r2SCAN+D3(BJ)-ATM gives the (100) face of monoclinic lutetium(III) oxide [C2/m, No. 12] (slab thickness = 17.9 Å) a valence band maximum below the vacuum level of 5.48 eV.

HSE06 predicts that Cu2SiS3 [Cmc21] has a calculated widest DOS gap near the Fermi level E$_F$ of 2.497 eV and a calculated energy gap between occupied and unoccupied states of 2.497 eV. Experiment gives Cu2SiS3 (Cc) a band gap of 2.56 eV (powder).

PBEsol predicts that Ni3In4 [C2/m] has an E$_f$ of -0.13 eV atom⁻¹.

SCAN predicts that C replacing N (next to 1 Al) in trigonal Ga$_2$AlNAs$_2$ [P3m1, No. 156] (25% C doping) has an average DOS within approximately ±0.4 eV of the Fermi level of 0.157 states/eV per atom.